Computed values

compound; symmetry; system; functional; remark; calculated minimum direct band gap [eV]; lab value
(100)-oriented rutile HfO2 surface; -; d_slab = 12.1 Å; HSE06@PBE; -; 5.825; bulk HfO2 (monoclinic, P21/c): smallest direct gap = 5.61 eV (powder, 300 K, diffuse reflectance)
(11-20)-oriented ordered Sn0.2Ge0.8S0.2Te0.8 surface; R3m, rhombohedral; d_slab = 6.3 Å; DFT-HSE06; -; 0.876; -
zinc-blende HgSe; F-43m; (110) surface, 6.5 Å film; DFT-HSE06; -; 1.422; bulk HgSe (F-43m): band gap = 0.0 eV (zero-gap material)
(100)-oriented SnO2 surface; I4/m, tetragonal; d_slab = 16.2 Å; DFT-r2SCAN; -; 1.367; bulk SnO2 (P42/mnm): band gap = 3.6 eV (bulk)
A-type Y2O3; -; -; HSE06@PBE; -; 6.075; Y2O3 (Ia-3): band gap = 5.6 eV (approximate value)
GeSiN2O; -; (100) film, about 10 Å thick (on the ordered crystal's own axes); DFT-PBEsol; -; 3.013; -
GeSb2S2Te2; R3m, rhombohedral; freestanding sheet, 1 monolayer; optB88-vdW; -; 0.257; -
(111)-oriented cubic Rb2S surface; -; d_slab = 18.1 Å; HSE06@PBE; -; 2.863; -
(11-20)-oriented AlGa2AsSb2 surface; P3m1, trigonal; d_slab = 8.5 Å; DFT-r2SCAN; -; 1.239; -
ordered BiSbSe0.5Te2.5; C2/m, monoclinic; freestanding sheet, 1 monolayer; PBE+D3(BJ); -; 1.038; -
orthorhombic GeS; Pnma, orthorhombic; -; HSE06@PBE; -; 1.773; smallest direct gap = 1.59 eV (single crystal, 295 K, photoreflectance)
ordered Hg0.5Zn0.5S0.5Se0.5; P3m1, trigonal; -; HSE06@PBE; -; 1.186; -
alpha-GeSe; Pnma; -; HSE06@PBE; -; 1.421; smallest direct gap = 1.21 eV (orthorhombic layered, 300 K, photoreflectance)
MgZn3O4; Amm2; -; HSE06@PBE; -; 3.108; Mg0.25Zn0.75O (alloy, wurtzite, P63mc): band gap = 3.8 eV (film, 300 K, optical absorption)
(010)-oriented Bi3SbSeTe5 surface; Cm, monoclinic; d_slab = 6.5 Å; LAK; doubtful: the cells may differ in a second way, such as a distortion that only some of them made, so their differences needn't come from the stated change; 0.470; -
(0001)-oriented ordered Sn0.5Ge0.5 surface; R-3m, rhombohedral; H-terminated 7.2 Å slab; DFT-PBE; doubtful: the gap is so narrow that the bands may be crossed or inverted; 0.023; -
lonsdaleite Si; -; -; HSE06@PBE; -; 1.689; Si (Fd-3m): smallest direct gap = 3.4 eV (298 K, at Γ)
β-Ge3N4; P63/m; (0001) surface, 7.7 Å film; TPSS; -; 0.972; -
(010)-oriented AlIn2N3 surface; Imm2, orthorhombic; d_slab = 5.1 Å; HSE06@PBE; -; 1.573; -
(0001)-oriented In2O3 surface; P3_121, trigonal; d_slab = 4.9 Å; DFT-PBEsol; -; 1.162; In2O3 (Ia-3): optical gap = 3.75 eV (direct, undoped)
MgHgZn2S4; P3m1; -; revPBE; -; 1.219; -
(11-20)-oriented ordered In0.5Al0.5N surface; P3m1, trigonal; d_slab = 8.3 Å; HSE06@PBE; -; 2.100; In0.5Al0.5N (alloy, wurtzite, P63mc): optical gap = 2.56 eV (film, sputtered on sapphire, degenerate n-type 10^20-10^21 cm-3, Burstein-Moss shifted)
(100)-oriented BiTlSSe surface; C2/m, monoclinic; d_slab = 7.5 Å; rev-vdW-DF2; -; 1.214; bulk BiTlSSe (trigonal layered, hexagonal setting, S/Se disordered, R-3m): band gap = 0.03 eV (2 K, infrared magneto-transmission)
ordered Sb2Se0.5Te2.5; C2/m, monoclinic; freestanding sheet, N = 2 layers; r2SCAN+rVV10; -; 0.478; -